| formula | space group | system | functional | result | measured |
|---|---|---|---|---|---|
| RuNiGeSi | Pm, No. 6 | -3% equibiaxial strain in (001) | r2SCAN | calculated electronic band gap 0.00 eV | - |
| ordered Si₀.₅Ge₂.₅N₄ | Pm, No. 6 | (001) biaxial strain, ε∥ = +3%, ε⊥ = 0 | PBE | electron effective mass m* 0.23 m0 | - |
| CsCl-type TlBr | Pm-3m, No. 221 | - | B3PW91 | calculated electronic band gap 3.07 eV | band gap 2.66 eV (CsCl structure, 4.2 K, indirect, X6+ to R6-) |
| wurtzite AlN | P63mc | - | rev-vdW-DF2 | C13 99.35 GPa; C33 361.9 GPa; C44 112.8 GPa; Voigt-Reuss-Hill Poisson ratio ν_VRH 0.243; hardness (Vickers, empirical estimate) 18.51 GPa; longitudinal sound speed in the polycrystalline material 10.59 km s⁻¹ | C13 99 GPa, C33 395 GPa (hexagonal, single crystal, 298 K), C44 118 GPa (hexagonal, single crystal, 298 K), Poisson's ratio 0.25 (ceramic, hot-pressed), Knoop hardness 1230 kgf/mm² (hexagonal, load 1 kgf), longitudinal speed of sound 10.72 km/s (typical polycrystalline ceramic, density 3.23 g/cm3) |
| Bi₃SbTe₆ | - | freestanding sheet | r2SCAN+rVV10 | valence band maximum below the vacuum level 5.41 eV | - |
| ThNi₂ | Fd-3m, No. 227 | - | PBEsol | calculated density 12.36 g/cm^3; mean nearest-neighbor separation 2.698 Å; unit-cell edge length a 7.215 Å; ⟨dNN⟩ (Ni site, 6-fold coordination) 2.551 Å | - |
| IrRh₄Al₅ | P4/m, No. 83 | - | PBE | density of states N(E) averaged over approximately EF ± 0.2 eV 0.270 states/eV per atom | - |
| ω-Ti | - | - | EAM (force field) | frequency of the lowest Γ-point optical mode (negative values denote imaginary frequencies) -91.58 cm^-1 | - |
| ScGaAlN₃ | Imm2, No. 44 | - | PBE | electron effective mass m* 0.51 m0 | - |
| MgCdZn2O4 | P4mm | - | LDA | average volume per atom 10.3 Å³ per atom | - |
| rock-salt ZrN | Fm-3m | - | r2SCAN | C44 124.4 GPa; Voigt-Reuss-Hill Poisson ratio ν_VRH 0.252; longitudinal sound speed in the polycrystalline material 8.090 km s⁻¹; aggregate shear-wave velocity VS 4.658 km s⁻¹; elastic Debye temperature θD 671.3 K | C44 138 GPa (rock salt), Poisson's ratio 0.22 (sound velocity), Debye temperature 515 K (calorimetric, heat capacity) |
| ordered Ta₀.₄Nb₀.₆P | C2/m, No. 12 | - | LDA | calculated electronic band gap 0.00 eV | - |